First-principles data

Ba2AlNbO6 (P4/mmm) by r2SCAN meta-GGA -> lattice parameter a 4.012 Å, unit-cell edge length c 7.998 Å, mass per unit volume 6.328 g cm⁻³, mean nearest-neighbour distance 2.134 Å, average distance between Ba and its 12 nearest neighbours 2.839 Å
ZnAg3 (Cmmm) by DFT (PBE) -> lattice parameter a 5.765 Å, b 8.092 Å, unit-cell edge length c 2.936 Å
gamma-TiFeH2 (Cmmm), substitutional aluminum on the iron site, 25% Al by DFT (PBEsol) -> lattice parameter a 6.161 Å, b 7.258 Å, unit-cell edge length c 2.718 Å, average nearest-neighbor distance at the 5-coordinate dopant site 2.059 Å
K3Au3Sb2 (R-3m) by DFT (PBE) -> lattice parameter a 6.358 Å, unit-cell edge length c 21.79 Å, mass per unit volume 6.216 g cm⁻³, mean nearest-neighbour distance 3.070 Å, average distance between K and its 14 nearest neighbours 3.840 Å; vs observed: a = 6.198, c = 21.52 Å (diffraction)
rhombohedral AgSbTe2, substitutional lead on the silver site, 1 in 7 by r2SCAN meta-GGA -> lattice parameter a 4.362 Å, unit-cell edge length c 21.13 Å, average nearest-neighbor distance at the 6-coordinate dopant site 3.160 Å, volume change per atom 2.439 %
NiZnSb (F-43m), substitutional iron on the nickel site, 1 in 8 by DFT (PBEsol) -> lattice parameter a 5.861 Å, average nearest-neighbor distance at the 8-coordinate dopant site 2.542 Å, volume change per atom 0.282 %
Li4PtPdGa2 (R3m), Ge substituting for Ga (next to 4 Li, 1 Pd and 3 Pt), 1 in 8 by DFT (PBE) -> lattice parameter a 4.297 Å, unit-cell edge length c 21.06 Å, average nearest-neighbor distance at the 8-coordinate dopant site 2.603 Å, volume change per atom -0.169 %
WMoSe2Te2 (P-6m2), substitutional iron on the molybdenum site, 1 in 4 by rev-vdW-DF2 -> lattice parameter a 3.428 Å, unit-cell edge length c 13.44 Å, average nearest-neighbor distance at the 6-coordinate dopant site 2.504 Å, volume change per atom -0.237 %
Ge-IV, substitutional arsenic dopant, 1 in 32 by r2SCAN meta-GGA -> lattice parameter a 6.978 Å, average nearest-neighbor distance at the 4-coordinate dopant site 2.533 Å, volume change per atom 0.563 %
Mo3ReS8 (Pmm2) by r²SCAN+D3(BJ) -> lattice parameter a 3.163 Å, b 12.28 Å, unit-cell edge length c 5.501 Å
Li2TaNbO6 (R3), substitutional tungsten on the tantalum site, 1 in 4 by DFT (PBE) -> lattice parameter a 5.190 Å, unit-cell edge length c 13.91 Å, average nearest-neighbor distance at the 6-coordinate dopant site 1.958 Å, volume change per atom -0.328 %
chalcopyrite CdSnAs2, substitutional aluminum on the cadmium site, 12.5% Al by r2SCAN meta-GGA -> lattice parameter a 6.134 Å, unit-cell edge length c 12.00 Å, average nearest-neighbor distance at the 4-coordinate dopant site 2.495 Å, volume change per atom -0.595 %
VFe2Al (Immm), substitutional zinc on the iron site, under +2% of biaxial strain in the (110) plane, 6.25% Zn by DFT (PBE) -> lattice parameter a 3.998 Å, b 4.125 Å, unit-cell edge length c 5.833 Å, average nearest-neighbor distance at the 8-coordinate dopant site 2.545 Å, volume change per atom 0.662 %
AlPS4 (P222), Br substituting for S (site 2 of 2), 1 in 16 by PBE+D3(BJ) -> lattice parameter a 5.768 Å, b 5.660 Å, unit-cell edge length c 9.309 Å, average nearest-neighbor distance at the 2-coordinate dopant site 2.717 Å, volume change per atom 3.420 %
B6O (R-3m), substitutional nitrogen on the oxygen site, 25% N by r2SCAN meta-GGA -> lattice parameter a 5.392 Å, unit-cell edge length c 12.27 Å, average nearest-neighbor distance at the 3-coordinate dopant site 1.473 Å, volume change per atom 0.459 %
Ge3Si3P4As2, 2D slab by DFT (PBEsol) -> lattice parameter a 3.608 Å, b 20.95 Å, height difference Δz between the highest and lowest atoms 4.981 Å